Calculated properties

Crystal, Symmetry, System, observed, Theory, Remark, Calculated bandgap [eV]
orthorhombic TeSnO4, No. 65, -, -, DFT (PBE), -, 0.63
GaBNP, P-6m2, -, -, DFT (LDA), -, 0.20
tetragonal LiOH, No. 129, "uniaxial ε_[110] = -2.4%, ε⊥ = 0", -, PBE0@PBE, -, 6.98
antifluorite K2Se, Fm-3m, -, -, r2SCAN+D3(BJ), -, 2.60
orthorhombic ordered Ba0.5Ca0.5HfO3, No. 25, -, -, PBE0, -, 6.09
ordered GeS0.5Se0.5, -, "atomically thin sheet, biaxially strained in plane by +0.5%", -, DFT (PBEsol), -, 1.08
NbMo3S3Se2Te3, Pm, +2.25% uniaxial strain along [100], -, PBE+D3(BJ), -, 0.00
orthorhombic TaNb2C3, No. 71, +4.5% [010]/[100] shear strain, -, DFT (PBEsol), -, 0.00
Lu4PtAuAg2, R-3m, -, -, DFT (r2SCAN), -, 0.00
B20 NiSi, No. 198, -3% strain applied along the [111] axis, "unstrained NiSi (Pnma): band gap 0 eV (a metal, no gap)", DFT (PBE), -, 0.00
trigonal ordered MoS1.5Se0.5, No. 156, -, "MoS1.5Se0.5 (alloy, P63/mmc): optical gap 1.79 eV (1 layer, photoluminescence)", GW (G0W0 from LDA), doubtful, 1.10
tetragonal ZrCrN2, No. 123, under biaxial strain of +2.25% in the (001) plane, -, DFT (LDA), -, 0.00
hexagonal RbC8, No. 191, under biaxial strain of +3% in the (0001) plane, "unstrained RbC8 (Fddd): band gap 0 eV (a metal, no gap)", r2SCAN+D3(BJ), -, 0.00
3C-GaP, -, under biaxial strain of +1.2% in the (001) plane, "unstrained GaP (sphalerite, F-43m): band gap 2.24 eV (298 K)", HSE06@PBE, -, 2.11
hexagonal LuPO4, No. 180, -, LuPO4 (I41/amd): band gap 8.27 eV (approximate value), DFT (PBE), -, 5.44
ZrSnSe2Te2, -, atomically thin sheet, -, hybrid DFT (HSE06), -, 0.00